Task: estimate the GGA-PBEsol result for cubic InN.
Answer: Vickers hardness (empirical estimate) 7.966 GPa, longitudinal speed of sound in a polycrystal 5.454 km/s, transverse speed of sound in a polycrystal 2.767 km/s and elastic Debye temperature 370.1 K
In the lab, InN (P63mc) shows a Vickers hardness of 11.2 GPa and a Debye temperature of 660 K (calorimetric, fit over narrow temperature range, heat capacity Debye fit).

Q: What does MACE-MPA-0 (machine-learned potential) give for 3C-SiC (space group F-43m)?
A: The Vickers hardness (empirical estimate) is 24.01 GPa, the longitudinal speed of sound in a polycrystal is 11.66 km/s, the transverse speed of sound in a polycrystal is 7.099 km/s and the elastic Debye temperature is 1064 K.
When it is measured, the Vickers hardness is 2500 kgf/mm² (β, pressureless-sintered dense commercial ceramic), the longitudinal speed of sound is 11.2 km/s (cubic) and the Debye temperature is 1200 K (3C, quoted as acoustic-phonon Debye temperature, approximate). When SiC (P63mc) is measured, the transverse speed of sound is 7.62 km/s (ceramic, pressureless sintered Regular Hexoloy, residual porosity, density 3.152 g/cm3, ultrasonic).

Task: estimate the MACE-MPA-0 (machine-learned potential) result for zinc-blende InSb (space group F-43m).
Answer: Vickers hardness (empirical estimate) 2.553 GPa, longitudinal speed of sound in a polycrystal 3.397 km/s, transverse speed of sound in a polycrystal 1.763 km/s and elastic Debye temperature 177.7 K
Experimentally, it has a Knoop hardness of 223 kgf/mm² (zincblende, 300 K), a longitudinal speed of sound of 3.66 km/s (298 K), a transverse speed of sound of 1.91 km/s (293 K) and a Debye temperature of 200 K (zincblende, from elastic constants).

Task: estimate the MACE-MPA-0 (machine-learned potential) result for zinc-blende SiGe.
Answer: Vickers hardness (empirical estimate) 6.478 GPa, longitudinal speed of sound in a polycrystal 5.862 km/s, transverse speed of sound in a polycrystal 3.337 km/s and elastic Debye temperature 395.9 K

Task: estimate the PET-OMat-S+D3(BJ) (machine-learned potential) result for Al4As3P (space group P-43m).
Answer: Vickers hardness (empirical estimate) 6.180 GPa, longitudinal speed of sound in a polycrystal 6.185 km/s, transverse speed of sound in a polycrystal 3.462 km/s and elastic Debye temperature 408.8 K

Task: estimate the DFT-LDA result for zinc-blende SnGe.
Answer: Vickers hardness (empirical estimate) 5.585 GPa, longitudinal speed of sound in a polycrystal 4.245 km/s, transverse speed of sound in a polycrystal 2.519 km/s and elastic Debye temperature 276.0 K

Q: What does PW91 give for diamond-cubic Ge (space group Fd-3m)?
A: The Vickers hardness (empirical estimate) is 6.579 GPa, the longitudinal speed of sound in a polycrystal is 4.839 km/s, the transverse speed of sound in a polycrystal is 2.940 km/s and the elastic Debye temperature is 335.6 K.
Measurements on Ge (Fd-3m) find a Knoop hardness of 750 kgf/mm², a longitudinal speed of sound of 5.41 km/s, a transverse speed of sound of 3.2 km/s (cubic) and a Debye temperature of 373 K (calorimetric).

Q: What does PET-OMat-S (machine-learned potential) give for In4SbAs3 (space group P-43m)?
A: The Vickers hardness (empirical estimate) is 3.477 GPa, the longitudinal speed of sound in a polycrystal is 3.770 km/s, the transverse speed of sound in a polycrystal is 2.077 km/s and the elastic Debye temperature is 218.6 K.

Task: estimate the GGA-PBE result for In3GaAs4 (space group P-43m).
Answer: Vickers hardness (empirical estimate) 4.218 GPa, longitudinal speed of sound in a polycrystal 4.091 km/s, transverse speed of sound in a polycrystal 2.301 km/s and elastic Debye temperature 250.8 K

Q: What does DFT-LDA give for InAs (space group Pa-3) (remark: doubtful: the k-mesh, or the interpolation on it, may be too coarse)?
A: The Vickers hardness (empirical estimate) is 2.956 GPa, the longitudinal speed of sound in a polycrystal is 3.690 km/s, the transverse speed of sound in a polycrystal is 1.750 km/s and the elastic Debye temperature is 201.4 K.
When InAs (F-43m) is measured, the microindentation hardness is 3.84 GPa, the longitudinal speed of sound is 4.2 km/s, the transverse speed of sound is 2.35 km/s and the Debye temperature is 249 K (bulk value).

Q: What does EDIP (force field) give for c-Si?
A: The Vickers hardness (empirical estimate) is 9.719 GPa, the longitudinal speed of sound in a polycrystal is 8.943 km/s, the transverse speed of sound in a polycrystal is 5.256 km/s and the elastic Debye temperature is 638.8 K.
As measured, it has a microindentation hardness of 1150 kgf/mm², or 11.28 GPa, a longitudinal speed of sound of 8.97 km/s, a transverse speed of sound of 5.41 km/s and a Debye temperature of 625 K (approximate value).

Task: estimate the PET-OMAD-S (machine-learned potential) result for Al4Sb3P (space group P-43m).
Answer: Vickers hardness (empirical estimate) 4.470 GPa, longitudinal speed of sound in a polycrystal 4.969 km/s, transverse speed of sound in a polycrystal 2.747 km/s and elastic Debye temperature 305.0 K

Task: estimate the DFT-LDA result for In4Sb3P (space group P-43m).
Answer: Vickers hardness (empirical estimate) 3.391 GPa, longitudinal speed of sound in a polycrystal 3.770 km/s, transverse speed of sound in a polycrystal 1.986 km/s and elastic Debye temperature 210.0 K

Q: What does GGA-PBEsol give for cubic GaSb?
A: The Vickers hardness (empirical estimate) is 4.730 GPa, the longitudinal speed of sound in a polycrystal is 4.093 km/s, the transverse speed of sound in a polycrystal is 2.371 km/s and the elastic Debye temperature is 256.4 K.
Experiment gives GaSb (F-43m) a Knoop hardness of 450 kgf/mm² (300 K), a longitudinal speed of sound of 4.26 km/s (298 K), a transverse speed of sound of 2.52 km/s and a Debye temperature of 266 K (referred to 0 K).

Task: estimate the MACE-MPA-0 (machine-learned potential) result for Sn3N4 (space group I-43d).
Answer: Vickers hardness (empirical estimate) 5.987 GPa, longitudinal speed of sound in a polycrystal 5.100 km/s, transverse speed of sound in a polycrystal 2.506 km/s and elastic Debye temperature 336.1 K
As measured, Sn3N4 (Fd-3m) has a Vickers hardness of 11 GPa (load 1 N).

Q: What does vdW-DF-cx give for InB3Sb4 (space group P-43m) (remark: doubtful)?
A: The Vickers hardness (empirical estimate) is 6.201 GPa, the longitudinal speed of sound in a polycrystal is 4.740 km/s, the transverse speed of sound in a polycrystal is 2.637 km/s and the elastic Debye temperature is 310.7 K.